[HSE06] Pt2Ge2TeSe (P21), +2% uniaxial strain along [010], other dimensions held: average nearest-neighbor distance = 2.525 Å, shortest Te nearest-neighbour distance = 2.627 Å, distance from Te to its farthest first-shell neighbor = 2.660 Å
[PBEsol] RbCoCrF6 (P312): wavenumber of the lowest-lying optical phonon at the Brillouin zone centre (negative if imaginary) = 69.65 cm^-1
[LDA] TeO2 (tellurium(IV) oxide) (#113) (remark: doubtful: it includes the strain energy of another functional's geometry): formation enthalpy = -1.33 eV per atom; vs measured: TeO2 (P41212): formation enthalpy -77.75 kcal/mol, or -1.124 eV/atom (298 K)
[HSE06+D3] Br (Cmce), at 1 GPa: cell length a = 6.845 Å, b = 4.275 Å, length of lattice vector c = 8.627 Å, ρ_calc = 4.205 g cm⁻³, average nearest-neighbor distance = 2.307 Å, shortest Br nearest-neighbour distance = 2.307 Å; vs measured: Br (Cmce): a = 6.67, b = 4.48, c = 8.72 Å (123 K, diffraction, on the paper's own axes); Br (solid, Cmce) at ambient pressure: density 3.937 g/cm³ (solid at melting point)
[rev-vdW-DF2] Zr2Sn2S5Se3 (#156): formation enthalpy = -1.01 eV per atom
[MACE-MPA-0 (machine-learned potential)] Nb4Co (#72): formation enthalpy = 0.04 eV per atom
[AM05] Rb2NaMnH6 (#164): volume per atom = 17.9 Å3/atom
[r2SCAN] CrV2MoN4 (P3m1), P3m1 order with 4% unlike pairs: volume per atom = 8.8 Å3/atom
[PBEsol] HfV2CrC4 (R3m): ρ_calc = 8.356 g cm⁻³, average nearest-neighbor distance = 2.092 Å, cell length a = 3.006 Å, length of lattice vector c = 28.98 Å, ⟨d⟩ from the Hf site to its 6 NNs = 2.232 Å
[r2SCAN+rVV10] Sn3Br4I2 (#164), (0001) biaxial strain, ε = +1%: volume per atom = 36.5 Å3/atom
[optB86b-vdW] RuNiAl2 (#123): calculated bandgap energy = 0.00 eV
[HSE06] HfTaRu2O8 (#12): calculated bandgap energy = 0.00 eV
[HSE06] Mg4Pb3S6Se (#160): calculated bandgap energy = 1.46 eV
[r2SCAN] Ag3GeF7 (#160), uniaxially strained by +1.5% along [11-20] (remark: doubtful): hole effective mass (harmonic mean over directions) = 6.965 m₀
[MS-B86bl] Sn3Cu2AgS8 (#166), in the Ti3Cu2AgS8 lattice: DOS within ~0.4 eV of EF = 0.280 states/eV per atom
[PBEsol] Ca3FeNb2O9 (P-3m1), at 12 GPa (remark: doubtful: the cells may be in different spin or electronic states, so their differences needn't come from the stated change): cell length a = 5.363 Å, length of lattice vector c = 6.593 Å, ρ_calc = 5.115 g cm⁻³, average nearest-neighbor distance = 2.037 Å, shortest Fe nearest-neighbour distance = 1.830 Å, distance from Fe to its farthest first-shell neighbor = 1.830 Å
[rev-vdW-DF2] TiFeSe2F2 (Pm): calculated bandgap energy = 0.00 eV
[PET-OMat-S (machine-learned potential)] MnNi2 (#12), uniaxially strained by +2.25% along [010]: volume per atom = 10.8 Å3/atom
[CHGNet 0.3.0 (machine-learned potential)] NiIn2AlO6 (#146): wavenumber of the lowest-lying optical phonon at the Brillouin zone centre (negative if imaginary) = 120.5 cm^-1
[PBEsol] VFeIrNi (Pmmm), +0.5% biaxial strain in the (001) plane (remark: doubtful): magnetization M = 0.40 Bohr magnetons per atom
[HSE06] CdZnSSe (#186), (10-10) biaxial strain, ε = +1%: length of lattice vector c = 13.52 Å, ρ_calc = 4.885 g cm⁻³, average nearest-neighbor distance = 2.434 Å, shortest Cd nearest-neighbour distance = 2.538 Å, distance from Cd to its farthest first-shell neighbor = 2.669 Å, lattice strain Δd/d0 of the (10-10) planes = -0.897 %
[HSE06] Ag2CoSnS4 (#82), (001) biaxial strain, ε = -1%: calculated bandgap energy = 2.06 eV
[r2SCAN] HgIn4Sb4Se (#160), uniaxially strained by +0.8% along [11-20]: volume per atom = 34.4 Å3/atom
[r2SCAN] Ta5Ni (P4/mmm): volume per atom = 16.8 Å3/atom